DFT results

At the DFT (r2SCAN) level, scandium nitride (Sc3N) [P6_3/mcm] shows a heat of formation of -1.0 eV/atom. According to hybrid DFT (HSE06), ordered Si0.5Ge1.5C3 [Cm] has a frequency of the highest optical mode at Γ in the computed cell of 970.9 cm-1. According to DFT (r2SCAN), hafnium palladium nickel germanide (HfPdNi2Ge2) [P4mm] has a heat of formation of -0.5 eV/atom. According to PBEsol+D3(BJ), α-mercury sulfide has a computed band gap of 1.3 eV. When it is measured, the band gap is 2.0 eV (red form). At the DFT (r2SCAN) level, Eu2Cu2SiGe [P-6m2] (on the lattice of Ca2Cu2SiGe) (remark: doubtful: it relaxed to a cell whose proportions differ from the given one's by over 8%) shows a DOS near EF (about ±0.2 eV) of 1.784 states/eV per atom, a spin polarization near EF of 76.75 % and a maximum spin magnetic moment on a single atom of 6.713 Bohr magnetons. According to GAM, cadmium mercury selenide (Cd2HgSe3) [Cc] has a cell volume per atom of 32 Å3/atom. According to optB88-vdW, ordered Sn0.375Si0.125Ge0.5 [Amm2] (ε_biax = +0.5% in the (100) plane) has a DOS near EF (about ±0.2 eV) of 0.086 states/eV per atom. According to WC, VGeSi [I4mm] (keeping the WGeSi lattice) has a DOS near EF (about ±0.2 eV) of 0.448 states/eV per atom and an average electron speed at the Fermi level of 4.748 10⁵ m/s. According to OFR2, ScRh2PtB [P4/mmm] has a heat of formation of -0.8 eV/atom. At the PET-OMat-S+D3(BJ) (machine-learned potential) level, InCuSiS4 [I-4] (ε_biax = +0.5% in the (001) plane) shows a cell volume per atom of 21 Å3/atom. At the r2SCAN+D3(BJ) level, TiLuSbO6 [P312] shows a lowest q = 0 optical phonon frequency ν_opt (minus sign if imaginary) of 103.5 cm-1, an average ε∞ of 4.423, an isotropically averaged refractive index n(λ → ∞) of 2.103 and a linear birefringence (e-ray index minus o-ray index) of -0.215. At the DFT (PBEsol) level, ruthenium palladium nickel germanide (RuPdNi2Ge2) [P4mm] shows a cell volume per atom of 13 Å3/atom. At the r2SCAN+SOC level, Ga3In3PAs5 [Pmm2] shows an electron band mass of 0.03 m_e. At the hybrid DFT (HSE06) level, MnP-type WP [Pnma] (-1% biaxial strain in the (010) plane) shows a computed band gap of 0.0 eV. As measured, unstrained WP (Pnma) has a band gap of 0 eV (a metal, no gap). At the DFT (r2SCAN) level, BiIn2Pt4Ti4Sb [I-4] (+1.5% [110] uniaxial strain) shows a cell parameter along the c axis of 12.41 Å, a ρ of 10.47 g/cm^3, an average nearest-neighbor distance ⟨dNN⟩ of 2.663 Å, a minimum distance from Sb to its nearest neighbors of 2.660 Å, a longest Sb–neighbour distance in the first coordination sphere of 2.669 Å and a mean transverse strain ε_trans of -0.473 %. According to DFT (PBEsol), zirconium gallium nitride (Zr2GaN) [R-3m] has an incompressibility of 154 GPa. According to hybrid DFT (HSE06), Sc4P3Se [Pm-3m] has a lowest q = 0 optical phonon frequency ν_opt (minus sign if imaginary) of 121.9 cm-1. At the DFT (r2SCAN) level, Hf2Ni2Sn intermetallic [Cmmm] (remark: without LO-TO splitting) shows a highest Γ-point phonon frequency of 261 cm-1. At the DFT (PBEsol) level, ordered HfGe0.5Si0.5O4 [C2/m] (remark: without LO-TO splitting) shows a highest Γ-point phonon frequency of 821 cm-1. According to hybrid DFT (HSE06), Cd5ZnSeS3Te2 [Cm] has a minimum distance from Cd to its nearest neighbors of 2.541 Å and a longest Cd–neighbour distance in the first coordination sphere of 2.837 Å. According to DFT (PBEsol), AgMnO2 [C2/m] (+2% biaxial strain in the (100) plane, other dimensions held) (remark: not the ground state; without LO-TO splitting) has a highest Γ-point phonon frequency of 553 cm-1. According to SevenNet-l3i5 (machine-learned potential), LiNO3 (lithium nitrate) [R-3c] has a lowest q = 0 optical phonon frequency ν_opt (minus sign if imaginary) of 121.1 cm-1. At the DFT (PBEsol) level, ordered Ge0.5SiSn0.5C [P3m1] shows an incompressibility of 119 GPa. According to hybrid DFT (HSE06), Sc2ZnPd intermetallic [Fm-3m] has a cell volume per atom of 18 Å3/atom. According to SCAN, AlN (aluminum nitride) [P4_2/mnm] (+1.5% [110] uniaxial strain) has a cell volume per atom of 11 Å3/atom. Experiment gives unstrained AlN (P63mc) a volume of 10.43 Å³/atom (diffraction). According to r2SCAN+D3(BJ), ZrHf2S3Se3 [P3m1] (under 2 GPa pressure) has a cell volume per atom of 23 Å3/atom. At the DFT (r2SCAN) level, Bi3Cd2Mg2Li4Sb [Fmm2] shows a hole eff. mass (directional harmonic avg.) of 0.101 m_e, a frequency of the highest optical mode at Γ in the computed cell of 307.6 cm-1 and a mixing enthalpy with respect to P-4m2 Li2MgCdBi2 and P-4m2 Li2MgCdSb2 of 1.319 meV atom⁻¹. According to hybrid DFT (HSE06), HfSi3CGe3 [R3m] has a computed minimum vertical band gap of 1.681 eV. According to DFT (r2SCAN), CsH2N [Cm] (ε_biax = +2% in the (100) plane) has an εs of 31. At the HSE12s level, Mg2Rh3In [Cmmm] (remark: without LO-TO splitting) shows a highest Γ-point phonon frequency of 311 cm-1. According to DD-RSH-CAM, chalcopyrite ZnSiSb2 (ε_biax = -0.5% in the (100) plane) has a computed minimum vertical band gap of 1.241 eV. According to hybrid DFT (HSE06), ordered ZnS0.6Se0.2Te0.2 [Imm2] has a computed band gap of 2.0 eV.